Calculated properties

tetragonal KClO₄ (potassium chlorate(VII)) (I4̄2m) | DFT (PBE) | calculated smallest direct band-gap energy E_g,dir 5.75 eV [observed: KClO4 (Pnma): band gap 6.0 eV (approximate value)]
NdZnSbO (P4/nmm) | DFT (PBE) (remark: 4f levels left out) | calculated smallest direct band-gap energy E_g,dir 0.19 eV
AgSbP2Se6 (P-31c) | hybrid DFT (HSE06) | calculated smallest direct band-gap energy E_g,dir 1.74 eV
CaAl2SiO6 (P21/c) | DFT (r2SCAN) | calculated smallest direct band-gap energy E_g,dir 5.74 eV
orthorhombic Tl₂Cu₂HfTe₄ (C222) | r2SCAN+rVV10 | calculated smallest direct band-gap energy E_g,dir 1.17 eV
monoclinic RbLuHfO₄ (P2/c) | hybrid DFT (HSE06) | calculated smallest direct band-gap energy E_g,dir 5.36 eV | ρ_calc 6.50 g/cm³
tetragonal KAgMoS₄ (I4̄) | hybrid DFT (HSE06) | calculated smallest direct band-gap energy E_g,dir 2.32 eV
orthorhombic Cd(OH)₂·H₂O (Cmc2₁) | hybrid DFT (HSE06) | calculated smallest direct band-gap energy E_g,dir 4.13 eV
trigonal Ba₄La₂SiTe₅ (P3̄m1) | hybrid DFT (HSE06) | calculated smallest direct band-gap energy E_g,dir 0.75 eV
orthorhombic KPbPS₄ (Pnma) | hybrid DFT (HSE06) | calculated smallest direct band-gap energy E_g,dir 3.28 eV
tetragonal La₂O₂Cl (I4/mmm) | r2SCAN+rVV10 | calculated smallest direct band-gap energy E_g,dir 0.31 eV
rhombohedral YSb₃Se₆ (R3m) | hybrid DFT (HSE06) | calculated smallest direct band-gap energy E_g,dir 0.72 eV
tetragonal Na₄UO₅ (I4/m) | hybrid DFT (HSE06) | calculated smallest direct band-gap energy E_g,dir 4.15 eV
orthorhombic KTiF₅ (Imm2) | DFT (r2SCAN) | calculated smallest direct band-gap energy E_g,dir 4.99 eV
hexagonal Sr₂Zn₂O(BO₃)₂ (P6̄) | hybrid DFT (HSE06) | calculated smallest direct band-gap energy E_g,dir 4.56 eV
rhombohedral Na₄Ag₃Cl₇ (R3̄m) | hybrid DFT (HSE06) | calculated smallest direct band-gap energy E_g,dir 3.17 eV
rhombohedral Co₂As₃S₃ (R3) | hybrid DFT (HSE06) | calculated smallest direct band-gap energy E_g,dir 1.42 eV
triclinic PdTeSe₄ (P1̄) | hybrid DFT (HSE06) | calculated smallest direct band-gap energy E_g,dir 0.32 eV
Cs2CuGaCl6 (Imm2) | hybrid DFT (HSE06) | calculated smallest direct band-gap energy E_g,dir 2.25 eV
open-framework silicon (Si24) (Cmcm) | hybrid DFT (HSE06) | calculated smallest direct band-gap energy E_g,dir 1.08 eV [observed: smallest direct gap 1.51 eV (single crystal, optical absorption)]
orthorhombic CaZnH₄ (Cmcm) | hybrid DFT (HSE06) | calculated smallest direct band-gap energy E_g,dir 4.54 eV
orthorhombic TmScTeS₂ (Pmmn) | hybrid DFT (HSE06) (remark: 4f levels left out) | calculated smallest direct band-gap energy E_g,dir 2.17 eV
cubic perovskite potassium magnesium hydride | DFT (r2SCAN) | calculated smallest direct band-gap energy E_g,dir 5.30 eV
Li2MgSi (F-43m) | hybrid DFT (HSE06) | calculated smallest direct band-gap energy E_g,dir 2.58 eV
tetragonal CsLuSn (P4/nmm) | hybrid DFT (HSE06) | calculated smallest direct band-gap energy E_g,dir 1.27 eV
orthorhombic MnF₄ (manganese tetrafluoride) (Fdd2) | hybrid DFT (HSE06) | calculated smallest direct band-gap energy E_g,dir 4.02 eV
cubic CdCo₂O₄ (cadmium cobaltite) (Fd3̄m) | r2SCAN+U | calculated smallest direct band-gap energy E_g,dir 2.57 eV
TlOs(PO4)2 (P-3) | hybrid DFT (HSE06) | calculated smallest direct band-gap energy E_g,dir 2.45 eV | ρ_calc 5.34 g/cm³
monoclinic KFe₂InO₅ (C2/c) | r2SCAN+U | calculated smallest direct band-gap energy E_g,dir 2.85 eV
orthorhombic Al₄CO₄ (aluminum tetraoxycarbide) (Cmc2₁) | hybrid DFT (HSE06) | calculated smallest direct band-gap energy E_g,dir 4.98 eV
hexagonal KNbS₂ (P6₃/mmc) | hybrid DFT (HSE06) | calculated smallest direct band-gap energy E_g,dir 1.59 eV
wurtzite MgSe (P63mc) | HSEsol | calculated smallest direct band-gap energy E_g,dir 3.55 eV | ρ_calc 3.31 g/cm³ | ΔE vs. competing phases 25 meV per atom [observed: MgSe (phase not stated): density 4.21 g/cm³; MgSe (zincblende, F-43m): band gap 4.0 eV]